Simulation summary

Q: What does GGA-PBE give for the lutetium cobalt phosphide Lu$_2$Co$_{12}$P$_7$ (space group P-6, No. 174)?
A: The cell length a is 8.968 Å and the lattice parameter c is 3.553 Å.

Task: estimate the GGA-PBEsol result for HfZrSi$_2$O$_8$ (space group I-4m2, No. 119).
Answer: cell length a 6.608 Å, lattice parameter c 5.986 Å, crystallographic density D$_x$ 5.767 g/cc, average nearest-neighbour interatomic distance 1.720 Å, minimum first-shell distance around Zr 2.122 Å and first-shell Zr bond distance (max.) 2.262 Å

Task: estimate the GGA-PBEsol result for InGa$_2$PBi$_2$ (space group I-4m2, No. 119) (under biaxial strain of +3% in the (001) plane).
Answer: cell length a 4.450 Å, lattice parameter c 18.17 Å, crystallographic density D$_x$ 6.492 g/cc, average nearest-neighbour interatomic distance 2.643 Å, minimum first-shell distance around P 2.518 Å and first-shell P bond distance (max.) 2.518 Å

Q: What does GGA-PBE give for Er2Co3Ge5 (space group C2/c)?
A: The cell length a is 11.00 Å, the b-axis lattice constant is 11.77 Å, the lattice parameter c is 5.711 Å and the cell angle beta (conventional cell) is 119.1 °.

Q: What does rev-vdW-DF2 give for Ge$_2$SSe (space group Pmn2$_1$, No. 31)?
A: The cell length a is 3.788 Å, the b-axis lattice constant is 10.81 Å, the lattice parameter c is 4.353 Å, the crystallographic density D$_x$ is 4.774 g/cc and the average nearest-neighbour interatomic distance is 2.514 Å.

Q: What does GGA-PBEsol give for YScAl2N4 (space group Pmm2) (-4.5% uniaxial strain along [100])?
A: The cell length a is 2.921 Å, the b-axis lattice constant is 4.594 Å, the lattice parameter c is 6.182 Å, the crystallographic density D$_x$ is 4.881 g/cc, the average nearest-neighbour interatomic distance is 2.052 Å and the minimum first-shell distance around N is 1.967 Å.

Task: estimate the GGA-PBE result for Cr$_3$SiP (space group Pnma, No. 62).
Answer: cell length a 8.955 Å, b-axis lattice constant 2.984 Å and lattice parameter c 9.161 Å

Q: What does r²SCAN give for cadmium metastannate (space group Pnma, No. 62) (uniaxially strained by +2.25% along [010])?
A: The cell length a is 5.582 Å, the b-axis lattice constant is 8.100 Å, the lattice parameter c is 5.458 Å, the crystallographic density D$_x$ is 7.512 g/cc, the average nearest-neighbour interatomic distance is 2.110 Å and the minimum first-shell distance around Cd is 2.263 Å.
Measurements on CdSnO3 (Pnma) find a = 5.577, b = 7.874, c = 5.458 Å (single crystal, 300 K, on the paper's own axes). Measurements on unstrained CdSnO3 (perovskite type, Pnma) find a density of 7.615 g/cm³ (X-ray cell volume).